| formula | space group | system | functional | remark | result | observed |
|---|---|---|---|---|---|---|
| orthorhombic rubidium thallium iodide (Rb2TlI3) | Immm | - | LAK | doubtful | mean electron effective mass 0.49 m_e | - |
| tetragonal indium gallium phosphide (In5Ga2P7) | I-4m2 | - | PET-OMAD-S (machine-learned potential) | - | lowest optical phonon at the zone centre (negative if imaginary) 43.92 cm⁻¹ | - |
| tetragonal Sr2OTe | P4/nmm | at the lattice parameters of Ba2OTe | GW (G₀W₀@HSE06) | - | theoretical smallest direct gap 3.596 eV | - |
| monoclinic Cu3NCl2I | Pm | - | AM05 | - | density of states within about 0.2 eV of the Fermi level 0.772 states/eV per atom; spin polarisation near the Fermi level -6.53 %; largest spin moment on one atom 0.255 μB | - |
| tetragonal zirconium copper arsenide (Zr2CuAs4) | P-4m2 | - | TASK | - | density of states within about 0.2 eV of the Fermi level 0.175 states/eV per atom | - |
| monoclinic gallium chloride (GaCl) | C2/m | [100]–[010] shear strain: +3.6% | rVV10 | doubtful: it relaxed to a cell whose proportions differ from the given one's by over 8%; without LO-TO splitting | highest zone-center phonon frequency 291 cm-1 | - |
| monoclinic YHOSe | P21/m | - | HSE06 | - | lattice constant a 5.699 Å; lattice constant b 3.998 Å; lattice constant c 6.459 Å; density 4.579 g/cm³; mean distance to the nearest neighbour 1.769 Å; β of the conventional cell 114.3 ° | - |
| hexagonal ordered Ba0.5Ca0.5As | P-6m2 | - | SG4 | - | bulk modulus 43 GPa | - |
| tetragonal magnesium zinc oxide (Mg2ZnO3) | P4/nmm | ε_[100] = +3%, uniaxial | AM05 | - | energy relative to the unstrained cell 6.719 meV/atom; uniaxial stress, positive in tension 7.153 GPa | - |
| cubic Mn-Co-Sn compound Mn2CoSn | F-43m | - | r2SCAN | - | volume 14.9 Å³/atom | - |
| CaTa2O6 | C2/m | - | r2SCAN | - | volume 13.8 Å³/atom | CaTa2O6 (Pnma): volume = 12.41 Å³/atom (diffraction) |
| tetragonal ordered K0.5Rb0.5CaAs0.5Sb0.5 | P4mm | - | LDA | doubtful | hole mass (harmonic mean over directions) 1.251 m_e | - |
| Ga4AlAs3N2 | C2 | - | PBEsol | doubtful | mean electronic relative permittivity 11.68; long-wavelength refractive index (mean over directions) 3.418 | - |
| monoclinic MgCu2SnSSe3 | Cm | - | r2SCAN | - | volume 23.1 Å³/atom | - |
| BaPt3Ge2 | P6/mmm | - | r2SCAN | doubtful | density of states within about 0.2 eV of the Fermi level 0.535 states/eV per atom | - |
| monoclinic RbSbO2 | C2/c | - | MACE-MPA-0 (machine-learned potential) | - | volume 22.3 Å³/atom | - |
| tetragonal lead vanadium oxide (Pb2VO4) | I4/mmm | at the lattice parameters of Ba2VO4 | PET-OMat-S (machine-learned potential) | without LO-TO splitting | highest zone-center phonon frequency 541 cm-1 | - |
| InGaAl2P4 | Cm | -4.5% biaxial strain in the (001) plane | MS1 | - | energy relative to the unstrained cell 46.24 meV/atom; mean in-plane stress, positive in tension -7.689 GPa | - |
| tetragonal Au-In-Ga compound AuInGa2 | P4/mmm | - | vdW-DF2 | doubtful: it relaxed to a cell whose proportions differ from the given one's by over 8% | density of states within about 0.2 eV of the Fermi level 0.524 states/eV per atom; mean Fermi velocity 7.295 10⁵ m/s | - |
| monoclinic silver silicide (Ag6Si) | C2/m | - | r2SCAN+SOC | doubtful: it includes the strain energy of another functional's geometry | formation energy 0.11 eV/atom | - |
| Ti3AlC2 MAX phase | - | - | TM | - | volume 12.6 Å³/atom | - |
| hexagonal Sr-Ir-Ga compound SrIr3Ga2 | P6/mmm | - | LDA | - | volume 17.2 Å³/atom | - |
| LaY3In4O12 | Pm | - | LDA | doubtful: it includes the strain energy of another functional's geometry | formation energy -2.80 eV/atom | - |
| rhombohedral ordered Ca2AsBr0.5I0.5 | R-3m | [11-20]–[1-100] shear strain: +4.5% | r2SCAN | - | lowest optical phonon at the zone centre (negative if imaginary) 40.02 cm⁻¹; mean electronic relative permittivity 5.466; long-wavelength refractive index (mean over directions) 2.338 | - |